Task: estimate the r2SCAN result for Tl2OsBr6 (No. 87).
Answer: formation energy -0.62 eV per atom

Task: estimate the PBE result for CeBC3 (Cmmm).
Answer: formation energy -0.11 eV per atom

Q: What does r2SCAN give for NaVSe2 (No. 166)?
A: The formation energy is -1.14 eV per atom.

Task: estimate the r2SCAN+U result for Cs2FeVBr6 (No. 225).
Answer: formation energy -1.43 eV per atom

Q: What does r2SCAN+rVV10 give for Ba5In4Te4S7 (No. 44)?
A: The formation energy is -1.57 eV per atom.

Task: estimate the HSE06 result for NaCuTiSe3 (No. 63).
Answer: formation energy -1.03 eV per atom

Task: estimate the r2SCAN result for Rb2V2F11 (No. 139).
Answer: formation energy -3.10 eV per atom

Q: What does r2SCAN give for AgMoO2F4 (No. 2)?
A: The formation energy is -2.03 eV per atom.

Task: estimate the r2SCAN result for EuVO3 (Pnma).
Answer: formation energy -3.09 eV per atom

Q: What does r2SCAN+U give for Na3MoCl6 (No. 163)?
A: The formation energy is -1.78 eV per atom.

Q: What does r2SCAN give for ZrIrP (No. 216)?
A: The formation energy is -1.08 eV per atom.

Q: What does r2SCAN+D4 give for P14S6 (No. 1)?
A: The formation energy is -0.08 eV per atom.

Task: estimate the r2SCAN result for Ti5GeAs2 (No. 63).
Answer: formation energy -0.90 eV per atom

Task: estimate the r2SCAN result for Gd8Mg4Ni7 (No. 38).
Answer: formation energy -0.25 eV per atom

Q: What does r2SCAN give for La2Hf2Ta2N5 (No. 166)?
A: The formation energy is -1.33 eV per atom.

Q: What does r2SCAN give for CaLa2MgAl2 (No. 12)?
A: The formation energy is -0.28 eV per atom.

Task: estimate the r2SCAN+rVV10 result for CoTeO4 (No. 14).
Answer: formation energy -1.20 eV per atom

Q: What does r2SCAN+rVV10 give for CsTl4I5 (No. 123)?
A: The formation energy is -0.92 eV per atom.

Q: What does r2SCAN give for thortveitite-type Cd2V2O7?
A: The formation energy is -2.17 eV per atom.

Q: What does PBE give for KWPN4 (No. 82)?
A: The formation energy is -0.49 eV per atom.

Q: What does r2SCAN give for NaFeF4 (No. 43)?
A: The formation energy is -2.74 eV per atom.

Task: estimate the r2SCAN+rVV10 result for ScHf2Cl7 (No. 149).
Answer: formation energy -2.11 eV per atom

Q: What does r2SCAN give for ThAl2 (No. 141)?
A: The formation energy is -0.50 eV per atom.
In the lab, ThAl2 (P6/mmm) shows a formation enthalpy of -140 kJ/mol (298 K, direct synthesis calorimetry).

Q: What does r2SCAN give for V2SbI (No. 187)?
A: The formation energy is -0.24 eV per atom.

Q: What does r2SCAN give for SrNi (No. 63)?
A: The formation energy is 0.04 eV per atom.

Q: What does r2SCAN+U give for Ac2CoTiO6 (No. 225)?
A: The formation energy is -3.23 eV per atom.

Q: What does r2SCAN+rVV10 give for RaPtBi (P-6m2)?
A: The formation energy is -0.77 eV per atom.

Q: What does r2SCAN give for VMnPd2 (I4/mmm)?
A: The formation energy is -0.38 eV per atom.

Task: estimate the r2SCAN+U result for Cs3MnO4 (I-42m).
Answer: formation energy -1.73 eV per atom

Q: What does r2SCAN give for ReF4 (No. 139)?
A: The formation energy is -2.15 eV per atom.

Task: estimate the r2SCAN+U result for Ba2CrF6 (No. 2).
Answer: formation energy -3.70 eV per atom

Q: What does r2SCAN give for LiMgAgSn (F-43m)?
A: The formation energy is -0.21 eV per atom.